{"compound": "Rb3Li(O2)4", "space_group": "I4/mmm", "method": "DFT-HSE06", "formation energy [eV/atom]": -0.74}
{"compound": "jadeite (NaAlSi2O6)", "space_group": "C2/c", "expt.": "formation enthalpy -3030 kJ/mol (powder, 298.15 K, evaluated HF and molten-salt solution calorimetry)", "method": "r²SCAN+rVV10", "formation energy [eV/atom]": -3.06}
{"compound": "V3Sb4", "space_group": "C2/m", "method": "DFT-PBEsol", "formation energy [eV/atom]": -0.13}
{"compound": "CaLa2Se4", "space_group": "I-42d", "method": "DFT-r2SCAN", "formation energy [eV/atom]": -2.33}
{"compound": "Ge5Se7", "space_group": "C2/m", "method": "r²SCAN+rVV10", "formation energy [eV/atom]": -0.17}
{"compound": "Ba4Bi3", "space_group": "I-43d", "method": "DFT-r2SCAN", "formation energy [eV/atom]": -1.16}
{"compound": "gamma-Ge3N4", "space_group": "Fd-3m", "expt.": "Ge3N4 (phase not stated): formation enthalpy -0.0917 eV/atom (298 K)", "method": "DFT-HSE06", "formation energy [eV/atom]": 0.03}
{"compound": "Sr23PbNb4O32", "space_group": "Cm", "method": "DFT-r2SCAN", "formation energy [eV/atom]": -2.91}
{"compound": "SnGe2Sb3", "space_group": "C2/m", "method": "optB86b-vdW", "formation energy [eV/atom]": 0.06}
{"compound": "Mg15AuHf8O32", "space_group": "P1", "method": "DFT-r2SCAN", "formation energy [eV/atom]": -3.11}
{"compound": "Bi16Ti15RuO56", "space_group": "P-1", "method": "DFT-r2SCAN", "formation energy [eV/atom]": -2.32}
{"compound": "Ho2Ni2Pb", "space_group": "Cmmm", "method": "DFT-r2SCAN", "formation energy [eV/atom]": -0.56}
{"compound": "GaSb15Br48", "space_group": "Cm", "method": "HSE06+D3", "formation energy [eV/atom]": -0.63}
{"compound": "DyRh2Ge2", "space_group": "I4/mmm", "method": "DFT-r2SCAN", "formation energy [eV/atom]": -0.96}
{"compound": "Y2Ni4Ga3", "space_group": "Cmce", "method": "DFT-r2SCAN", "formation energy [eV/atom]": -0.55}
{"compound": "PdAlO2", "space_group": "R-3m", "method": "DFT-r2SCAN", "formation energy [eV/atom]": -2.23}